DFT results

compound; symmetry; case; method; theoretical E_gap [eV]; observed
Sc5SiSe4S; C2/m; (001) plane strained biaxially by -2%; LDA; 0.00; -
ordered Mn2Ga0.5In0.5; Cmmm; -; r2SCAN; 0.00; -
PbSnTe2; Amm2; -; HSE06@PBE; 0.48; -
Cr; Im-3m; -; r2SCAN+rVV10; 0.00; band gap 0 eV (a metal, no gap)
HfPd8; I4/mmm; under uniaxial strain of +2% in the [001] direction; HSE06; 0.00; -
C4H6O2Se2; P-1; using the C4H6O2S2 cell parameters; r2SCAN+rVV10; 1.91; -
dialuminum triselenide; I4_1md; -; GW (G0W0@r2SCAN); 4.16; Al2Se3 (wurtzite, P63mc): band gap 3.1 eV (298 K)
Cs2KCrBrCl5; I4mm; -; HSE06; 3.64; -